DFT results

- ordered SnS0.75Se0.25, two-dimensional crystal, +0.75% biaxial strain in its plane: DFT (PBEsol) (remark: doubtful) ionization energy 4.30 eV
- ordered Al0.75In0.25N [Pm-3m], at 3 GPa: DFT-LDA (remark: without LO-TO splitting) top optical phonon 767 cm-1
- Co1 La2 Ni1 O6 [R-3]: PBE+U largest spin moment on one atom 1.700 μB
- V1 W3 [Cmmm], +1.6% biaxial strain in the (010) plane: PET-OMAD-S (machine-learned potential) (remark: without LO-TO splitting) top optical phonon 260 cm-1
- Rh1 Ta2 [I4/mcm]: BLYP density of states within about 0.2 eV of the Fermi level 0.820 states/eV per atom
- K1 La1 O6 Sn2 [Fm-3m]: MACE-MPA-0+D3(BJ) (machine-learned potential) volume 13.4 Å³/atom
- Nb1 O4 Ru1 [Cmmm], +2.4% uniaxial strain along [100]: DFT (PBE) density of states within about 0.2 eV of the Fermi level 0.814 states/eV per atom
- Al1 Cu2 Ir1 [R3m], on the lattice of AgCu2Al: r2SCAN meta-GGA mean distance to the nearest neighbour 2.544 Å, mean distance from the Ir site to its 14 nearest neighbours 2.782 Å
- Zn4Te3Se [P-43m]: PET-OMAD-S (machine-learned potential) bulk modulus 51 GPa
- SnGe [P63mc]: r2SCAN meta-GGA (remark: doubtful) density of states within about 0.2 eV of the Fermi level 0.015 states/eV per atom
- Nb1 S4 Ti1 [P-6m2]: rVV10 volume 19.9 Å³/atom
- RuNi3Si8 [Cmmm]: r2SCAN meta-GGA (remark: doubtful: it includes the strain energy of another functional's geometry) energy of formation -0.36 eV/atom
- B1 C1 Nb1 V1 [R3m], +3% uniaxial strain along [0001]: r2SCAN+rVV10 volume 10.7 Å³/atom
- As1 Cl1 Si1 [Ima2], at 1.5 GPa: PBE+D3(BJ) theoretical smallest direct gap 0.900 eV
- Pt1 S4 Sn1 [P-3m1], +0.75% biaxial strain in the (0001) plane: rVV10 theoretical band gap 0.45 eV
- Ni1 Pd1 Si1 [P-62m], -1% biaxial strain in the (11-20) plane: DFT (PBE) volume 12.7 Å³/atom
- ordered PtSi0.25Ge0.75 [Pm]: DFT (PBEsol) lattice constant a 5.710 Å, lattice constant b 3.681 Å, lattice constant c 6.036 Å, density 13.43 g/cm³, mean distance to the nearest neighbour 2.465 Å, β of the conventional cell 90.18 °
- Au1 Cu1 Sn2 [Imm2], +1.5% biaxial strain in the (100) plane: PET-MAD-S 1.6 (machine-learned potential) energy relative to the unstrained cell 3.054 meV/atom, mean in-plane stress, positive in tension 1.522 GPa
- ordered GeS0.5Se0.5 [R-3m]: DFT (PBE) volume 21.4 Å³/atom
- 4H-silicon: GFN1-xTB (tight binding) volume 22.0 Å³/atom; vs measured: Si (Fd-3m): volume = 20.02 Å³/atom (diffraction)
- TiW2AlCo8 [P3m1]: EAM (force field) (remark: without LO-TO splitting) top optical phonon 404 cm-1
- β-silicon nitride, -2% uniaxial strain along [1-100]: GFN1-xTB (tight binding) theoretical band gap 4.99 eV; vs measured: unstrained Si3N4 (amorphous): band gap = 5.0 eV (approximate value)
- ordered InSe0.75S0.25, two-dimensional crystal, +1% biaxial strain in its plane: DFT (PBE) (remark: doubtful) ionization energy 5.93 eV
- Ge1 Pb1 [F-43m], +0.75% biaxial strain in the (110) plane: DFT (PBE) density 6.923 g/cm³, mean distance to the nearest neighbour 2.790 Å, shortest distance from Pb to its first shell of neighbours 2.790 Å, longest distance from Pb to its first shell of neighbours 2.797 Å, strain normal to the (110) plane -0.465 %
- stannite Cu2ZnGeS4 [I-42m]: DFT (PBEsol) elastic Debye temperature 359.3 K; vs measured: Debye temperature = 340 K (polycrystal, from elastic constants, from ultrasonic pulse-echo speeds of sound)
- As2 Cl2 Na3 V1 [Fmm2], at 2 GPa: DFT (PBE) (remark: doubtful) mean electron mass 2.78 m_e
- Fe1 Mn1 Pt6 [P4/mmm], +0.5% biaxial strain in the (100) plane: CHGNet 0.3.0 (machine-learned potential) volume 15.0 Å³/atom
- Ge2 Se3 Sn1 [P-3m1]: PET-MAD-S 1.6 (machine-learned potential) volume 24.0 Å³/atom
- C6 Pb1 Si5 [P3m1]: HSE06 hybrid DFT theoretical smallest direct gap 1.746 eV
- Al1 In2 N3 [R3]: DFT (PBE) (remark: without LO-TO splitting) top optical phonon 655 cm-1
- ordered In0.75Ga0.25P [P-43m]: rSCAN volume 24.2 Å³/atom
- Al2 Ga1 Sb3 [Imm2]: DFT (PBE) hole mass (harmonic mean over directions) 0.127 m_e